First-principles data

When the U-Pt compound UPt (Cmcm, #63) is calculated with GGA-PBEsol (remark: doubtful: a label or description may not fit the structure that was computed), the a-axis lattice constant is 4.429 angstrom, the cell length b is 9.185 angstrom, the c-axis lattice parameter is 3.973 angstrom, the crystal density is 17.80 g/cm^3, the mean distance to the closest neighbouring atom is 2.619 angstrom and the smallest first-neighbour distance of uranium is 2.619 angstrom. In the lab, it shows a = 3.703, b = 10.792, c = 4.391 Å (diffraction, on the paper's own axes).

We ran r²SCAN on K₂Ti₂O₅ (potassium titanium oxide) (C2/m, #12) and found that its median optical transition energy is 7.834 eV.

When CrSCl (P3m1, #156) (pressure: 2 GPa) is calculated with rev-vdW-DF2+SOC, the net spin moment is 1.00 μB/atom.

When Eu₃SnSeTe₃ (R3m, #160) is calculated with MACE-MPA-0 (machine-learned potential), the single-crystal elastic constant C44 is 32.25 GPa, the ν_H is 0.258, the longitudinal wave velocity of the polycrystalline aggregate is 3.287 km/s, the transverse sound velocity v_t of the polycrystalline aggregate is 1.876 km/s and the Debye temperature from elastic constants is 192.8 K.

We ran GGA-PBEsol on 2H-BaNiO₃ ((11-20) in-plane biaxial strain of +2%, no out-of-plane cell relaxation) (remark: doubtful) and found that its electron effective mass m* is 1.34 mₑ.

We ran SCAN+rVV10 on BaLi4Sb2 (R-3m) and found that its theoretical VBM–CBM gap is 0.80 eV.

We ran GGA-PBEsol on Sn₂GeS₃ (C2/c, #15) and found that its ΔH_f is -0.40 eV/atom.

We ran PET-MAD-S 1.6 (machine-learned potential) on Sr2RuCuZn6 (C2/m) (remark: without LO-TO splitting) and found that its highest-frequency Γ mode without LO–TO splitting is 284 cm-1.

When C4H7BrINTe2 (Cc) (at 6 GPa) is calculated with LDA, the hole conductivity effective mass (directional harmonic mean) is 1.691 mₑ.

When Y₂NiZnO₆ (yttrium nickel zinc oxide) (R-3, #148) (keeping the Y₂PdZnO₆ lattice) is calculated with HSE06, the electron effective mass m* is 1.46 mₑ.

We ran GGA-PBEsol on the Ba-Pb compound BaPb₂ (P-3m1, #164) and found that its ΔH_f is -0.51 eV/atom.

We ran HSE06 on the Rh-Sn compound RhSn₂ (Cmce, #64) (+1% uniaxial strain parallel to [100]) and found that its average volume per atom is 20.3 Å3/atom. In experiments on unstrained RhSn2 (I4/mcm), the volume is 19.25 Å³/atom (diffraction).

We ran LDA on SrMoS₃ (strontium molybdenum sulfide) (Pm-3m, #221) (pressure: 3 GPa) and found that its density of electronic states g(E) within roughly 0.2 eV on either side of the Fermi level is 0.473 states/eV per atom.

We ran PET-OMat-S (machine-learned potential) on Zn₈SeS₃Te₄ (C2, #5) and found that its G_VRH is 25.33 GPa, its polycrystalline Young's modulus (Hill) is 65.43 GPa, its ν_H is 0.292, its longitudinal wave velocity of the polycrystalline aggregate is 4.142 km/s, its transverse sound velocity v_t of the polycrystalline aggregate is 2.246 km/s and its Debye temperature from elastic constants is 255.2 K.

We ran HSE06 on KMgBiI₆ (potassium magnesium bismuth iodide) (P312, #149) (+1% equibiaxial strain in (0001)) and found that its theoretical direct gap E_g,dir is 3.618 eV, its hole conductivity effective mass (directional harmonic mean) is 2.808 mₑ, its total energy per atom referenced to zero strain is 0.690 meV per atom and its average of the two in-plane principal stresses (tension taken as positive) is 0.254 GPa.

We ran r²SCAN on Ca6Cd2N (Fm-3m) and found that its ΔH_f is -0.49 eV/atom.